Crystal	Symmetry	Case	Theory	Remark	Result	measured
Sr₂CAs₂BrI	Cm	-	DFT (PBEsol)	doubtful	static permittivity 12.4	-
Hf2ZrVN4	Pmm2	-	HISS	-	calculated band gap 0.00 eV	-
AgIn₂AsTe₂	I4̄m2	-	hybrid DFT (HSE06)	-	calculated band gap 0.48 eV	-
hexagonal-diamond germanium	P6₃/mmc	applied [0001]–[112̄0] shear of +1.5%	MACE-MPA-0+D3(BJ) (machine-learned potential)	-	energy relative to the unstrained cell 0.679 meV/atom; shear stress 0.628 GPa	-
Sb₂Te₃ (antimony telluride)	Pnma	-	PET-OMat-S+D3(BJ) (machine-learned potential)	-	shear modulus (Hill average) 10.27 GPa; Young's modulus (Hill average) 27.46 GPa; highest zone-centre vibration of the computed cell 167.1 cm⁻¹; Poisson's ratio (Hill average) 0.337	Sb2Te3 (R-3m): shear modulus = 18 GPa (polycrystal, 300 K, resonant ultrasound), Young's modulus = 45 GPa (polycrystal, 300 K, resonant ultrasound)
Ti₃SeS	Cmcm	-	GFN1-xTB (tight binding)	without LO-TO splitting	top optical phonon 305 cm-1	-
PtPdCoNi	Imma	-	PET-OMat-S (machine-learned potential)	-	volume 13.3 Å³/atom	-
LuRhAu2	P4/mmm	on the lattice of ScRhAu2	hybrid DFT (HSE06)	-	calculated band gap 0.00 eV	-
F	P63/m	at 2 GPa	evGW@r2SCAN	-	calculated band gap 13.64 eV	-
YScPdPt	Amm2	on the lattice of YScPdCu	DFT (r2SCAN)	-	mean distance to the nearest neighbour 2.801 Å; mean distance from the Pt site to its 9 nearest neighbours 2.872 Å	-
Zr₂NS	P6₃/mmc	at the lattice parameters of Zr₂CS	hybrid DFT (HSE06)	-	calculated band gap 0.00 eV	-
Cu2NiSiO4	P2/m	+1.6% uniaxial strain along [001]	hybrid DFT (HSE06)	-	longest distance from Cu to its first shell of neighbours 1.881 Å; mean transverse strain -0.554 %	-
Cd₄Al₃GaAs₄O₄	P1	-	DFT (PBEsol)	-	bulk modulus 77 GPa	-
barium palladium arsenide Ba₃PdAs₄	Immm	-	DFT-LDA	-	density of states within about 0.2 eV of the Fermi level 0.348 states/eV per atom	-
RbYS2	P-3m1	-	MS2	-	energy of formation -2.00 eV/atom	-
CaMgAsCl	R3̄m	at 6 gigapascals	HSE06+D3	-	calculated smallest direct gap 3.408 eV	-
sodium potassium bromide NaKBr₂	Fm3̄m	-	DFT (r2SCAN)	-	lowest optical phonon at the zone centre (negative if imaginary) 55.80 cm⁻¹; mean electronic relative permittivity 2.823; long-wavelength refractive index (mean over directions) 1.680; birefringence (extraordinary less ordinary index) 0.000	-
Ga (gallium)	Cmcm	-	r2SCAN+D3(BJ)-ATM	-	density of states within about 0.2 eV of the Fermi level 0.322 states/eV per atom; mean Fermi velocity 14.64 10⁵ m/s	-
sodium lithium tantalum sulfide Na₂LiTaS₄	P4̄2m	+1% uniaxial strain parallel to [100]	DFT (r2SCAN)	-	energy relative to the unstrained cell 0.279 meV/atom; uniaxial stress, positive in tension 0.245 GPa	-
B2 ruthenium monosilicide	-	-1.2% uniaxial strain parallel to [111]	MS2	-	calculated band gap 0.00 eV	unstrained RuSi (P213): band gap = 0.31 eV (activated resistivity)
sodium magnesium chloride Na₂MgCl₄	Cmmm	-	hybrid DFT (HSE06)	-	calculated band gap 6.67 eV	-
CaY2O4	Cmcm	-	DFT (r2SCAN)	-	static permittivity 26.6	-
Ru-Rh-Ga compound RuRhGa₂	Fm3̄m	-	DFT (PBEsol)	-	electron-phonon coupling constant λ 0.177; electrons' mean free path at 300 K 24.52 nm	-
TiAgAl2	P4/mmm	-	DFT (PBEsol)	-	volume 15.8 Å³/atom	-